Calculated properties

formula; space group; case; lab value; theory; remark; result
lanthanum iridium phosphide LaIrP; I41md; -0.75% (110) biaxial strain; -; PET-OMAD-S (machine-learned potential); without LO-TO splitting; highest Γ-point phonon frequency 350 1/cm
TiCo2Hg; Fm-3m; -; -; DFT-PBEsol; -; lowest zone-centre optic mode frequency (negative when imaginary) 195.4 1/cm
yttrium indium nitride YInN2; R-3m; -; -; PET-MAD-S 1.6 (machine-learned potential); -; atomic volume 13.5 Å³ per atom
tetragonal zirconia; -; under uniaxial strain of +1% in the [001] direction; ZrO2 (tetragonal, P42/nmc): smallest direct gap = 5.87 eV (film, nanostructure, 5 nm layers in Al2O3 nanolaminate, Al2O3 absorption subtracted, optical transmission and reflection); DFT-PBE; -; calculated min. direct gap 4.192 eV
ScInTe3; P3m1; -; -; r2SCAN+D3(BJ); -; atomic volume 34.6 Å³ per atom
GeSi2O6; C222; +1% uniaxial strain along [001]; -; DFT-r2SCAN; -; "elastic strain energy 0.349 meV per atom; stress along the uniaxial loading direction (positive for tension) 0.876 GPa"
aluminum antimonide (AlSb); R-3m; at 2 gigapascals; AlSb (F-43m) at ambient pressure: highest zone-centre phonon = 319 cm⁻¹ (infrared reststrahlen reflectivity); DFT (LDA); without LO-TO splitting; highest Γ-point phonon frequency 193 1/cm
Ta6AsP5; P-62m; under uniaxial strain of +3% in the [0001] direction; -; DFT-PBEsol; -; "electronic density of states near the Fermi level (within about 0.4 eV) 0.306 states/eV per atom; elastic strain energy 12.07 meV per atom; stress along the uniaxial loading direction (positive for tension) 8.693 GPa"
Pb3C2Ge; I-4m2; -; -; PET-OMat-S (machine-learned potential); -; elastic stiffness coefficient c44 35.36 GPa
WMo; Cmmm; -; -; MACE-MPA-0 (machine-learned potential); -; formation energy 0.00 eV per atom
TaMoTe4; P-6m2; -; -; DFT-r2SCAN; -; electronic density of states near the Fermi level (within about 0.2 eV) 0.474 states/eV per atom
titanium tungsten carbide TiWC; P3m1; -; -; DFT-PBE; -; formation energy -0.50 eV per atom